## Ba2InO4 (space group I4/mmm, No. 139)
SevenNet-l3i5 (machine-learned potential) results
average volume per atom: 17.9 Å³/atom

## Pb3Cd5S8 (space group P3m1, No. 156)
PBEsol results
average volume per atom: 27.9 Å³/atom

## Mo4Co3Cu3 (space group P3m1, No. 156)
r2SCAN results
average volume per atom: 13.4 Å³/atom

## AgCu (space group R-3m, No. 166), uniaxial strain ∥ [0001]: -0.75%
MACE-MPA-0 (machine-learned potential) results
average volume per atom: 15.2 Å³/atom

## H8TiP2F6 (space group P-3m1, No. 164)
r²SCAN+D3(BJ) results
average volume per atom: 10.5 Å³/atom

## Bi2TeO6 (space group Cmce, No. 64), pressure: 9 GPa
r2SCAN results
average volume per atom: 12.5 Å³/atom

## KNbSe3 (space group Pm-3m)
HSE06 results
average volume per atom: 26.1 Å³/atom

## PdNi2B (space group Cmcm, No. 63), biaxially strained by +0.5% in the (001) plane
MACE-MPA-0 (machine-learned potential) results
average volume per atom: 10.6 Å³/atom

## Sr2Pd4ZnPb3 (space group P-4m2)
HSE12s results
average volume per atom: 24.0 Å³/atom

## Sr3V2O8 (space group R-3m), -1.5% uniaxial strain along [1-100]
MACE-MPA-0 (machine-learned potential) results
average volume per atom: 14.6 Å³/atom
measured: unstrained Sr3V2O8 (R-3m): volume 14.10 Å³/atom (diffraction)

## BaSrGe2Se4 (space group P2/m)
PBEsol results
average volume per atom: 27.1 Å³/atom

## Fe3Co2Pt6Ni (space group Amm2)
EAM (force field) results
average volume per atom: 12.8 Å³/atom

## barium magnesium fluoride (space group Cmcm, No. 63), uniaxial strain ∥ [010]: +3%
PBEsol results
average volume per atom: 14.5 Å³/atom
measured: unstrained BaMgF4 (Cmc21): volume 14.47 Å³/atom (150 K, diffraction)

## ordered WS0.5Se1.5 (space group P3m1, No. 156)
r²SCAN+D3(BJ) results
average volume per atom: 19.9 Å³/atom

## Nb3MoN3 (space group Immm, No. 71)
PBEsol results
average volume per atom: 11.4 Å³/atom

## Pt2Pb3 (space group P-3m1)
PET-OMat-S (machine-learned potential) results
average volume per atom: 25.3 Å³/atom

## Ag4SiGeS6 (space group Cm, No. 8), pressure: 8 GPa
PET-OMAD-S (machine-learned potential) results
average volume per atom: 18.2 Å³/atom

## HgPbSSe (space group P2/m, No. 10), pressure: 4.5 GPa
PBEsol results
average volume per atom: 22.8 Å³/atom

## Pt3ZrO (space group Pm-3m, No. 221)
PBEsol results
average volume per atom: 15.5 Å³/atom

## La2CoSiGe (space group Cm), -1.6% uniaxial strain along [100]
r2SCAN results
average volume per atom: 22.6 Å³/atom

## TaTi5C4 (space group P3m1, No. 156)
HSE12s results
average volume per atom: 12.2 Å³/atom

## AuPbSb (space group F-43m, No. 216)
PET-OMat-S (machine-learned potential) results
average volume per atom: 28.0 Å³/atom

## CoPtPdCu (space group F-43m, No. 216)
MACE-MPA-0 (machine-learned potential) results
average volume per atom: 13.8 Å³/atom

## B19 WIr (space group Pmma, No. 51)
PET-OMAD-S (machine-learned potential) results
average volume per atom: 14.7 Å³/atom
measured: volume 14.78 Å³/atom (diffraction)

## C3H6O (space group P21/c, No. 14)
r²SCAN+D4 results
average volume per atom: 8.3 Å³/atom
measured: volume 8.99 Å³/atom (240 K, diffraction)

## CoPtNi4Si6 (space group Pmm2, No. 25)
PBEsol results
average volume per atom: 11.8 Å³/atom

## Pd3C (space group P6322, No. 182)
PET-OMat-S (machine-learned potential) results
average volume per atom: 13.3 Å³/atom

## SrRuTeO6 (space group P312, No. 149), biaxially strained by -2.25% in the (0001) plane
r2SCAN results
average volume per atom: 13.9 Å³/atom

## KNaPH (space group P3m1, No. 156), uniaxial strain ∥ [11-20]: -1.5%
r2SCAN results
average volume per atom: 22.8 Å³/atom

## HfCr4Al3 (space group P4/mmm, No. 123)
r2SCAN results
average volume per atom: 14.9 Å³/atom

## strontium metatantalate (space group P-31m, No. 162), biaxially strained by +2.4% in the (10-10) plane
HSE06 results
average volume per atom: 15.0 Å³/atom
measured: unstrained SrTa2O6 (Pnma): volume 13.12 Å³/atom (diffraction)

## Pb6CdSnSe8 (space group P2/m, No. 10), uniaxial strain ∥ [100]: -0.5%
HSE06 results
average volume per atom: 28.2 Å³/atom